Calculated properties

Crystal; Space group; Case; expt.; Method; Remark; Result
Cs2RhCl5; No. 123; -; -; WC; doubtful; near-E_F spin polarization -19.31 %
PbMgSe2; No. 123; P-1 site ordering, fraction of unlike pairs = 67%; -; GAM; doubtful: it includes the strain energy of another functional's geometry; formation enthalpy -0.4 eV/atom
Nb2Re2S5Te3; No. 156; biaxial ε_∥ = +2%, (0001) plane; -; r2SCAN+D3(BJ); -; "N(E) within ~0.4 eV of E_F 0.720 states/eV per atom; E(ε) − E(0) 6.527 meV per atom; mean in-plane stress (negative in compression) 2.330 GPa"
RbGaAsH; No. 186; -; -; DD-r2SCANH; -; calculated smallest valence-to-conduction band gap at the same k-point 1.952 eV
Cu7Sn3; No. 12; +1.5% uniaxial strain parallel to [001]; -; r²SCAN; -; V/N 15 Å^3/atom
TiMoInC; No. 186; -; -; r²SCAN; -; "elastic stiffness c33 286.8 GPa; elastic stiffness c44 107.3 GPa; Poisson's ratio (Voigt–Reuss–Hill average) 0.231; longitudinal wave velocity of the polycrystalline aggregate 6.297 km s⁻¹; polycrystalline shear wave velocity 3.723 km s⁻¹; Debye temperature (elastic) 501.9 K"
MoIr3; No. 194; +3% uniaxial strain parallel to [1-100]; -; LDA; -; N(E) within ~0.2 eV of E_F 0.632 states/eV per atom
LuZr4In; No. 65; -; -; LDA; doubtful: it includes the strain energy of another functional's geometry; formation enthalpy -0.1 eV/atom
Y2SSe2; No. 160; -; -; vdW-DF2; without LO-TO splitting; highest phonon wavenumber at q = 0 (without LO–TO splitting) 250 1/cm
Ni2SnSb; P-6m2; +1.5% biaxial strain in the (11-20) plane; -; LAK; -; V/N 18 Å^3/atom
HfFe4Al8; I4/mmm; at 5 GPa; -; HSE; -; magnetic moment 0.6 μB/atom
CaYSe2; No. 123; -; -; GGA-PBEsol; -; V/N 24 Å^3/atom
In2BiO5; No. 15; -; -; r²SCAN; -; V/N 14 Å^3/atom
KGe6; Cmcm; -; -; HISS; -; calculated bandgap 0.0 eV
Pt2Si; No. 194; -; Pt2Si (I4/mmm): volume = 15.49 Å³/atom (diffraction); PET-OMat-S (machine-learned potential); -; V/N 15 Å^3/atom
Sn3Se2Te; P-3m1; -; -; r2SCAN+rVV10; -; bulk modulus K 52 GPa